DFT results

B2 CsI, P = 1.5 GPa by r2SCAN → average volume per atom 45 Å^3/atom [experiment: CsI (Pm-3m) at ambient pressure: volume = 47.62 Å³/atom (diffraction)]